Calculated properties

[DFT-PBEsol] PbSeS (space group Pmn21): volume = 29.0 Å³ per atom
[DFT-PBEsol] SrAg2SiSe4 (space group I-42m): volume = 24.2 Å³ per atom
[DFT-HSE06] antiperovskite Ni3ZnC, under biaxial strain of +1.6% in the (001) plane, other dimensions fixed: density of states within about 0.2 eV of the Fermi level = 0.604 states/eV per atom, energy relative to the unstrained cell = 7.831 meV/atom, mean in-plane stress, positive in tension = 7.127 GPa
[r2SCAN+D3(BJ)] boron sulfide (B2S3) (space group Cmc21), +0.5% axial strain in the [100] direction (remark: without LO-TO splitting): highest zone-center phonon = 723 cm⁻¹
[rev-vdW-DF2] SnFe3Ge2 (space group P6/mmm), -1.5% axial strain in the [11-20] direction: magnetic moment = 0.65 μB per atom
[DFT-r2SCAN] AgLiCdSiS4 (space group I-4): calculated smallest direct gap = 2.436 eV
[DFT-HSE06] CsKMg2SbAs (space group Imm2): calculated band gap = 1.65 eV
[PET-OMat-S+D3(BJ) (machine-learned potential)] In2GaN3 (space group P-3m1), -0.75% axial strain in the [0001] direction: energy relative to the unstrained cell = 0.748 meV/atom, uniaxial stress, positive in tension = -2.706 GPa
[DFT-PBEsol] HZO (HfZrO4) (space group I-4m2), +1.5% isotropic strain within the (001) plane: calculated smallest direct gap = 4.113 eV
[DFT-PBEsol] InAl3N3Sb (space group P3m1): volume = 15.5 Å³ per atom
[spline MEAM (force field)] silicon (Si) (space group Ia-3), -2% isotropic strain within the (001) plane: volume = 17.2 Å³ per atom; vs experiment: unstrained Si (Ia-3): volume 18.26 Å³/atom (diffraction)
[r2SCAN+rVV10] W2Mo2SSe7 (space group P3m1): density = 7.795 g/cm³, mean distance to the nearest neighbour = 2.509 Å, lattice constant a = 3.286 Å, lattice constant c = 26.07 Å, mean distance from the W site to its 6 nearest neighbours = 2.528 Å